Calculated properties

crystal  symmetry  case  functional  result  experimental value
V3(BO3)2  Pnnm  -  HSE06  net spin moment 0.00 μB per atom  -
Au<sub>3</sub>NaO<sub>6</sub>Pt<sub>2</sub>  No. 12  -  HSEsol  calculated E<sub>g</sub> 1.01 eV  -
Ba<sub>6</sub>Hf<sub>5</sub>O<sub>18</sub>Ti(011) slab  No. 38  -  r2SCAN  surface formation energy 1.23 J/m²  -
Ba<sub>4</sub>Ga<sub>11</sub>Ni<sub>21</sub>(010) slab  No. 25  -  r2SCAN  surface formation energy 0.84 J/m²  -
Ga<sub>2</sub>Se<sub>4</sub>Ti  No. 156  -  HSE06  volume 26.7 Å³ per atom  -
CoMnTi  No. 74  -  r2SCAN  net spin moment 1.01 μB per atom  -
Al<sub>2</sub>GeN<sub>4</sub>Zn  No. 82  -  r2SCAN  net spin moment 0.00 μB per atom  -
ordered Sn<sub>0.25</sub>Ge<sub>0.5</sub>Si<sub>0.25</sub>  No. 122  -  r2SCAN+rVV10  net spin moment 0.00 μB per atom  -
CuO<sub>6</sub>V<sub>2</sub>  No. 55  -  r2SCAN+U+rVV10  heat of formation -1.89 eV atom⁻¹  -
Rb2LiGaAs2  Ibam  -  HSE06+D3  calculated smallest valence-to-conduction band separation at the same k-point 2.02 eV; bandgap calculated with spin–orbit coupling (SOC) 1.81 eV; ρ 4.42 g/cc; energy above the convex hull of competing phases 8 meV atom⁻¹  -
Bi<sub>2</sub>Pd  No. 205  -  r2SCAN+rVV10  calculated E<sub>g</sub> 0.00 eV  Bi2Pd (C2/m): band gap = 0 eV (a metal, no gap)
LaNaO<sub>6</sub>Zr<sub>2</sub>  No. 26  -  r2SCAN  elastic shear modulus 76 GPa; elastic modulus 194 GPa  -
La<sub>2</sub>LiO<sub>16</sub>Sr<sub>6</sub>V<sub>3</sub>  No. 2  -  r2SCAN+U  heat of formation -3.09 eV atom⁻¹  -
InN  No. 186  -  HSE06  calculated E<sub>g</sub> 0.56 eV  InN (phase not stated): band gap = 0.7 eV (approximate, revised value)
Fe  No. 229  treated as non-magnetic  r2SCAN+rVV10  volume 10.1 Å³ per atom  Fe (Im-3m): volume = 11.78 Å³/atom (diffraction)
Li<sub>3</sub>O<sub>4</sub>P  No. 121  -  r2SCAN  ρ 2.51 g/cc; energy above the convex hull of competing phases 19 meV atom⁻¹; crystal binding energy relative to isolated atoms 5.00 eV atom⁻¹  Li3O4P (lithiophosphate): density = 2.46 g/cm³
Nb5Ge2P  I4/mcm  -  r2SCAN  heat of formation -0.64 eV atom⁻¹  -
CuInS<sub>3</sub>Ti  No. 63  -  r2SCAN+rVV10  elastic shear modulus 30 GPa; elastic modulus 75 GPa  -
Cl<sub>2</sub>Li<sub>4</sub>O  No. 139  -  r2SCAN  volume 13.2 Å³ per atom  -
C<sub>12</sub>GeSi<sub>11</sub>  No. 156  -  r2SCAN+rVV10  elastic shear modulus 199 GPa; elastic modulus 462 GPa  -
Ca<sub>2</sub>GaPd<sub>2</sub>  No. 71  -  derived from r2SCAN, and from the RPA on the lowest face (on RPBE's orbitals, with r2SCAN's relaxation)  Rice–Thomson ratio μb/γ (b = atomic spacing, γ = RPA surface energy) 9.4  -
LiTlI4  I-4  -  r2SCAN+rVV10  net spin moment 0.00 μB per atom  -
B2 InPd  -  -  r2SCAN  heat of formation -0.57 eV atom⁻¹  formation enthalpy = -122.8 kJ/mol (powder, 320 K, liquid-tin solution calorimetry)
Ca<sub>9</sub>O<sub>9</sub>Ru<sub>2</sub>(114) slab  No. 139  -  r2SCAN  surface formation energy 0.93 J/m²  -